Computed values

Task: estimate the WC result for Mg$_{2}$HgSTe$_{2}$ (space group Imm2).
Answer: theoretical lowest direct bandgap 0.874 eV

Task: estimate the SCAN result for Sr$_{2}$ZnGa$_{3}$ (space group Pmm2).
Answer: D(E) averaged from about 0.2 eV below to about 0.2 eV above E$_{F}$ 0.579 states/eV per atom

Task: estimate the PET-OMAD-S (machine-learned potential) result for Ti$_{2}$AgCuGa$_{2}$ (space group P-6m2) (at 12 gigapascals).
Answer: V/N 13.8 A^3/atom

Task: estimate the DFT-LDA result for ScPd$_{2}$Au (space group P4/mmm).
Answer: V/N 15.4 A^3/atom

Q: What does DFT (PBEsol) give for TaNiPtZn (space group F222)?
A: The D(E) averaged from about 0.4 eV below to about 0.4 eV above E$_{F}$ is 0.733 states/eV per atom and the highest Γ-point phonon frequency of the simulation cell is 231.1 1/cm.

Task: estimate the TPSS result for Ni$_{2}$AuCu (space group P4/mmm) (remark: doubtful: it includes the strain energy of another functional's geometry).
Answer: formation energy 0.07 eV atom⁻¹

Task: estimate the HSE06 hybrid DFT result for K$_{3}$NaC$_{4}$N$_{4}$ (space group Fmm2).
Answer: theoretical electronic band gap 6.80 eV

Task: estimate the HISS result for LuYPd4Al2 (space group P-6m2).
Answer: theoretical electronic band gap 0.00 eV

Q: What does PET-OMAD-S (machine-learned potential) give for Li2O (space group P42/mnm)?
A: The V/N is 9.3 A^3/atom.
Measurements on Li2O (Fm-3m) find a volume of 8.26 Å³/atom (diffraction).

Task: estimate the GAM result for WMoRhRu (space group Pmmm).
Answer: V/N 14.8 A^3/atom

Task: estimate the r2SCAN+rVV10 result for LaCu$_{2}$InO$_{4}$ (space group P-3m1).
Answer: V/N 15.9 A^3/atom

Task: estimate the HSE12 result for AlBP$_{2}$ (space group P3m1).
Answer: V/N 15.7 A^3/atom

Task: estimate the r2SCAN meta-GGA result for Cu3SbSe4 (space group I-42m).
Answer: minimum optical phonon frequency ω$_{min}$ at the Γ point (imaginary modes negative) 60.25 1/cm

Q: What does PET-MAD-S 1.6 (machine-learned potential) give for Rb$_{6}$OPo$_{2}$ (space group P-3m1)?
A: The isotropic shear modulus μ (Hill approximation) is 4.36 GPa, the Young's modulus E in the Hill approximation is 11.82 GPa, the stiffness matrix element C11 is 29.76 GPa, the stiffness matrix element C12 is 5.93 GPa, the stiffness matrix element C13 is 7.50 GPa and the stiffness matrix element C33 is 21.59 GPa.

Task: estimate the MACE-MPA-0 (machine-learned potential) result for Zn$_{3}$V$_{2}$O$_{8}$ (space group P-1) (at 5 gigapascals).
Answer: V/N 12.2 A^3/atom

Task: estimate the r2SCAN meta-GGA result for LaTi2Ni (space group P4/mmm).
Answer: formation energy 0.06 eV atom⁻¹